Calculated properties

Task: estimate the HSE06 result for Nb₅Cr [Cmmm].
Answer: calculated VBM–CBM gap 0.00 eV

Q: What does r2SCAN+rVV10 give for NiGa₂S₄ [C2/m]?
A: The calculated VBM–CBM gap is 1.12 eV.
In the lab, NiGa2S4 (P-3m1) shows a band gap of 1.6 eV (0 K, indirect absorption edge against temperature).

Q: What does LDA give for LiLuNiSn [F-43m] ((001) in-plane biaxial strain of -1%)?
A: The calculated VBM–CBM gap is 0.50 eV.

Q: What does QSGW give for zinc-blende MgTe?
A: The calculated VBM–CBM gap is 4.49 eV.
Measurements on it find a band gap of 3.5 eV (quoted in the Experimental column of Table 1).